When trigonal MnSe2 (space group P-3m1, trigonal) (spin spiral, turn angle 120°) is calculated with rev-vdW-DF2, the net moment is 0.00 μB per atom. When MnSe2 (P-3m1) is measured, the saturation moment per atom is 1.3 μB (monolayer, film, approximate, MBE-grown on GaSe-seeded GaAs).

We ran DFT (r2SCAN) on Ba5V5O14 (space group P-3m1) and found that its net moment is 0.29 μB per atom.

When α-TiCl3 (space group R-3, rhombohedral) (constrained to the VCl3 lattice) is calculated with DFT (LDA), the net moment is 0.25 μB per atom.

We ran DFT (LDA) on MnGa2 (space group I4/mmm) and found that its net moment is 0.31 μB per atom.

When rhombohedral Mn4GeTe5 (space group R-3m, rhombohedral) is calculated with r2SCAN+rVV10 (remark: not the ground state), the net moment is 2.00 μB per atom.

When Ca2CoO2Cl2 (space group I4/mmm) is calculated with rev-vdW-DF2, the net moment is 0.29 μB per atom.

When trigonal Ta2FeBa3O9 (space group P-3m1, trigonal) (+3% equibiaxial strain in (0001), other strain components zero) is calculated with r2SCAN+rVV10, the net moment is 0.27 μB per atom.

When UCoGa (space group P-62m) (+0.8% biaxial strain in the (0001) plane) is calculated with DFT-PBEsol, the net moment is 0.36 μB per atom. Measurements on unstrained UCoGa (P-62m) find a saturation moment per atom of 0.1867 μB (1.8 K, spontaneous magnetisation along c).

When MnGeBr4 (space group C2/m) (on the lattice of MnGeCl4) is calculated with r2SCAN-L, the net moment is 0.83 μB per atom.

We ran MS-B86bl on tetragonal PtRhFe (space group I4mm, tetragonal) ([001], [100] shear strain component = +2.4%) (remark: not the ground state) and found that its net moment is 1.15 μB per atom.

We ran LDA (VWN) on FePtSe (space group P-3m1) and found that its net moment is 0.80 μB per atom.

When tetragonal PdNi5 (space group P4/mmm, tetragonal) (ferromagnetic configuration) is calculated with DFT (LDA), the net moment is 0.54 μB per atom.

When cubic NiErSb (space group F-43m, cubic) (constrained to the ErNiBi lattice) is calculated with PBEsol+U+SOC, the net moment is 0.95 μB per atom.

We ran TASK on hexagonal AlPd3CoNi (space group P-6m2, hexagonal) (constrained to the NiAuPd3Al lattice) and found that its net moment is 0.49 μB per atom.

When TaNbCo4 (space group P-3m1) is calculated with DFT (LDA), the net moment is 0.20 μB per atom.

We ran DFT (r2SCAN) on hexagonal EuGe3 (space group P6_3/mmc, hexagonal) and found that its net moment is 1.71 μB per atom.

When rhombohedral NiRh3 (space group R-3m, rhombohedral) (constrained to the Co3Ni lattice) is calculated with DFT-PBEsol, the net moment is 0.05 μB per atom.

We ran DFT-PBEsol on zeta-Mn2N and found that its net moment is 1.16 μB per atom.

We ran HISS on orthorhombic Ru2DyBP (space group Cmcm, orthorhombic) and found that its net moment is 1.00 μB per atom.

When cubic GaPdRhMn (space group F-43m, cubic) is calculated with WC, the net moment is 1.10 μB per atom.

When orthorhombic ZnNiPt3 (space group Cmcm, orthorhombic) (AFM, alternating (001) planes) is calculated with DFT-PBEsol, the net moment is 0.00 μB per atom.

When tetragonal CoLaSi (space group P4/nmm, tetragonal) is calculated with DFT (r2SCAN), the net moment is 0.12 μB per atom.

When tetragonal Ga3NiMn2 (space group P4/mmm, tetragonal) is calculated with vdW-DF-cx, the net moment is 0.73 μB per atom.

When rhombohedral MnCd3Te4 (space group R3m, rhombohedral) (ferromagnetic configuration) is calculated with TASK, the net moment is 0.62 μB per atom.